compound	symmetry	case	theory	result	experimental value
8H-ZnS	P63mc	-1% biaxial strain in the (0001) plane	PBE	a-axis lattice constant 3.807 Å; c lattice constant 25.30 Å; crystallographic density D<sub>x</sub> 4.076 g/cm3; mean nearest-neighbour (NN) spacing 2.342 Å; shortest Zn–X distance (X in the first shell) 2.342 Å; d<sub>max</sub> from Zn to its first coordination shell 2.356 Å	unstrained ZnS (8H, P63mc): a = 3.82, c = 24.96 Å; unstrained ZnS (phase not stated): density = 4.09 g/cm³ (298 K, CVD)
TaNbC<sub>2</sub>	Pmmn	-	PBE	formation energy -0.63 eV per atom	-
K2PdCl4	P4/mmm	-	r2SCAN	a-axis lattice constant 7.061 Å; c lattice constant 4.080 Å; crystallographic density D<sub>x</sub> 2.664 g/cm3; mean nearest-neighbour (NN) spacing 2.578 Å; shortest K–X distance (X in the first shell) 3.229 Å; d<sub>max</sub> from K to its first coordination shell 3.229 Å	a = 7.075, c = 4.112 Å (X-ray diffraction), density = 2.67 g/cm³ (flotation)
BaLa<sub>2</sub>TiO<sub>6</sub>	R32	external pressure of 2 GPa	PW91	calculated minimum direct band gap 2.280 eV	-
Ag<sub>3</sub>In<sub>3</sub>Bi<sub>2</sub>	Pm	biaxially strained by -1% in the (001) plane	r2SCAN	calculated E<sub>g</sub> 0.00 eV	-
GeBi2Sb2Se7	P3m1	-	GLLB-SC	calculated minimum direct band gap 0.516 eV	-
VTiGe<sub>2</sub>	Pmmn	in the unit cell of HfTiGe<sub>2</sub>	revPBE	electronic density of states near the Fermi level (within about 0.4 eV) 0.778 states/eV per atom; spin polarization ratio near the Fermi energy 10.56 %; largest local spin magnetic moment μ<sub>spin</sub> 1.065 μ_B	-
WMo<sub>3</sub>Se<sub>6</sub>Te<sub>2</sub>	P3m1	-2% uniaxial deformation along [1-100]	rev-vdW-DF2	V/N 21.4 Å3/atom	-